DFT results

At the DFT (PBEsol) level, cubic Zn4SeS3 (P-43m) shows a volume of 20.0 Å^3/atom. At the DFT (PBE) level, tetragonal Li2VS2 (P-4m2) shows a volume of 18.6 Å^3/atom. At the Tersoff (force field) level, germanium (Ge) shows a volume of 22.6 Å^3/atom. Experimentally, Ge (Fd-3m) has a volume of 22.63 Å³/atom (diffraction). According to DFT (PBE), orthorhombic TiZr2TaSi4 (Pmm2) has a volume of 16.7 Å^3/atom. At the rigid-ion Morse (force field) level, monoclinic zinc metastannate (ZnSnO3) (C2/m) (+3% uniaxial strain parallel to [001]) shows a volume of 12.2 Å^3/atom. According to DFT (PBEsol), Fe9Co5Ni2 (P4/mmm) (-2.4% uniaxial strain along [100]) has a volume of 11.0 Å^3/atom. According to BKS (force field), cubic silica (SiO2) (P213) has a volume of 14.1 Å^3/atom. Measurements on it find a volume of 15.29 Å³/atom (diffraction). At the PBE+D3 level, trigonal Ga2NAs (P3m1) ((10-10) in-plane biaxial strain of +0.5%) shows a volume of 17.2 Å^3/atom. At the DFT (PBE) level, tetragonal LaRu2Ge2 (I4/mmm) shows a volume of 19.3 Å^3/atom. At the DFT (PBEsol) level, rhombohedral Ag2TaNbO6 (R3) ((0001) in-plane biaxial strain of -1%) shows a volume of 11.9 Å^3/atom. According to DFT (r2SCAN), rhombohedral GaB6P7 (R3m) has a volume of 12.7 Å^3/atom. According to DFT (PBE), rhombohedral TaNb2N3 (R32) has a volume of 10.9 Å^3/atom. At the PET-MAD-S 1.6 (machine-learned potential) level, orthorhombic K2TaNbO6 (Amm2) ((001) in-plane biaxial strain of -0.75%) shows a volume of 12.8 Å^3/atom. At the PET-MAD-S 1.6+D3(BJ) (machine-learned potential) level, monoclinic CuGaW2O8 (P2) ((001) in-plane biaxial strain of +3%) shows a volume of 11.0 Å^3/atom. At the SevenNet-l3i5 (machine-learned potential) level, monoclinic In5Al3N8 (C2/m) ((010) in-plane biaxial strain of -0.5%) shows a volume of 11.3 Å^3/atom. At the DFT (PBEsol) level, monoclinic scandium tantalate (ScTaO4) (P21) ((100) in-plane biaxial strain of +4.5%) shows a volume of 11.4 Å^3/atom. At the DFT (PBEsol) level, Ti2FeSeS2 (C2) shows a volume of 14.8 Å^3/atom. At the SevenNet-l3i5 (machine-learned potential) level, orthorhombic HfNb2VO8 (Cmmm) (+1.6% uniaxial strain parallel to [001]) shows a volume of 12.3 Å^3/atom. According to PET-OMat-S (machine-learned potential), hexagonal NbVN2 (P-6m2) has a volume of 9.9 Å^3/atom. According to rigid-ion Morse (force field), trigonal titanium dioxide (TiO2) (P3221) ((0001) in-plane biaxial strain of -0.75%) has a volume of 19.1 Å^3/atom. Experimentally, unstrained TiO2 (P42/mnm) has a volume of 10.41 Å³/atom (diffraction). At the DFT (PBEsol) level, tetragonal PbTiO2Te (I4mm) shows a volume of 17.2 Å^3/atom. According to WC, rhombohedral GaAlSb2 (R3m) has a volume of 28.8 Å^3/atom. According to DFT (PBEsol), Zr3NbC4 (R-3m) (+1% biaxial strain in the (0001) plane) has a volume of 12.4 Å^3/atom. At the SevenNet-0 (machine-learned potential) level, monoclinic SrZnSi2O6 (C2/c) shows a volume of 12.1 Å^3/atom. According to DFT (PBEsol), perovskite SrBiO3 ((001) in-plane biaxial strain of +3%) has a volume of 16.0 Å^3/atom. In the lab, unstrained SrBiO3 (P21/c) shows a volume of 15.38 Å³/atom (diffraction). At the EAM (force field) level, TiCuAl2 (Imm2) (+4.5% uniaxial strain along [010]) (remark: doubtful: it relaxed to a cell whose proportions differ from the given one's by over 8%) shows a volume of 16.4 Å^3/atom. According to DFT (LDA), tetragonal YSc2InN4 (I-4m2) (-2% uniaxial strain parallel to [110]) has a volume of 11.9 Å^3/atom. According to DFT (PBEsol), tetragonal BaInP (I41md) has a volume of 29.1 Å^3/atom. At the DFT (PBE) level, chalcopyrite lithium gallium telluride shows a volume of 30.7 Å^3/atom. According to DFT (PBEsol), monoclinic SnZn4SeTe4 (Cm) has a volume of 26.0 Å^3/atom. At the SevenNet-0 (machine-learned potential) level, CrPt2CoO4 (C2/m) (-0.75% biaxial strain in the (001) plane) (remark: doubtful: it relaxed to a cell whose proportions differ from the given one's by over 8%) shows a volume of 11.9 Å^3/atom. According to DFT (r2SCAN), monoclinic Sn2HfSiO8 (P2) has a volume of 10.8 Å^3/atom.